According to r²SCAN+rVV10, VCuAl2 in P4/mmm has a volume of 13 Å³ per atom.
At the DFT-r2SCAN level, Mo₂Hf₂C₃ in R3̄m, no. 166 shows a volume of 12 Å³ per atom.
At the DFT-r2SCAN level, Ag₄CuLa₅ in P4/mmm, no. 123 shows a volume of 27 Å³ per atom.
At the r²SCAN+rVV10 level, ZrY₃O₆ in R3̄, no. 148 shows a volume of 14 Å³ per atom.
According to r²SCAN+rVV10, ZrNBr in Pmmn has a volume of 21 Å³ per atom. When it is measured, the volume is 21.37 Å³/atom (diffraction).
According to DFT-r2SCAN, galenobismutite (Bi₂PbS₄) has a volume of 26 Å³ per atom. When it is measured, the volume is 25.19 Å³/atom (diffraction).
At the r²SCAN+rVV10 level, InScTe₃ in Cmc2₁, no. 36 shows a volume of 33 Å³ per atom.
According to rev-vdW-DF2, TlBiO3 in Pna21 has a volume of 15 Å³ per atom.
According to r²SCAN+rVV10, Mg3Se2S in Cc has a volume of 25 Å³ per atom.
According to DFT-r2SCAN, InSiSe3 in P-31m has a volume of 26 Å³ per atom.
According to r²SCAN+rVV10, Y₆CN₂ in C2/m, no. 12 has a volume of 22 Å³ per atom.
At the DFT-r2SCAN level, Fe₂TiO₅ (iron(III) titanate) in C2/c, no. 15 shows a volume of 10 Å³ per atom. Measurements on Fe2TiO5 (C2/c) find a volume of 10.43 Å³/atom (diffraction).